* Lu1 O6 S1 Ti1 [P312, #149]: PBEsol N(E) within ~0.2 eV of E_F 0.472 states/eV per atom
* K1 Mn1 P1 [P4/nmm, #129]: PBEsol (remark: not the ground state) N(E) within ~0.2 eV of E_F 0.765 states/eV per atom, spin polarization near E_F -46.18 %, highest spin moment of any atom 1.642 μ_B [expt.: ordered moment = 3.96 μB (powder, for Mn, 12 K, neutron diffraction)]
* Ba1 P2 Ru2 [I4/mmm, #139]: r2SCAN N(E) within ~0.2 eV of E_F 0.325 states/eV per atom
* Ge2 Si2 W1 Zr3 [Pm, #6], at the lattice parameters of WTi3Si2Ge2: rSCAN N(E) within ~0.2 eV of E_F 0.527 states/eV per atom
* N2 Ta1 V1 [P3m1, #156]: r2SCAN N(E) within ~0.2 eV of E_F 0.350 states/eV per atom, avg. Fermi velocity v_F 2.826 10⁵ m/s
* B2 C2 La1 [P4/mbm, #127]: r2SCAN N(E) within ~0.2 eV of E_F 0.183 states/eV per atom
* Mo1 N2 Ta1 [P63/mmc, #194]: LDA N(E) within ~0.2 eV of E_F 0.333 states/eV per atom
* Ba2RuMnBi4 [I-4m2], +1.5% biaxial strain in the (001) plane, other dimensions held: PBE (remark: doubtful) N(E) within ~0.2 eV of E_F 1.113 states/eV per atom, ΔE vs. the undeformed cell 3.708 meV per atom, mean in-plane stress σ_∥ (positive = tensile) 1.348 GPa
* nickel disilicide (NiSi2) [Fm-3m, #225]: r2SCAN N(E) within ~0.2 eV of E_F 0.266 states/eV per atom, avg. Fermi velocity v_F 6.688 10⁵ m/s
* AgCu5Sn2 [Pm], +1.6% uniaxial strain along [001]: revPBE N(E) within ~0.2 eV of E_F 0.253 states/eV per atom
* hexagonal dicobalt germanide, at 20 GPa: WC N(E) within ~0.2 eV of E_F 0.931 states/eV per atom
* ZrN [P63/mmc], -1% biaxial strain in the (11-20) plane: PBEsol N(E) within ~0.2 eV of E_F 0.253 states/eV per atom, ΔE vs. the undeformed cell 4.372 meV per atom, mean in-plane stress σ_∥ (positive = tensile) -5.918 GPa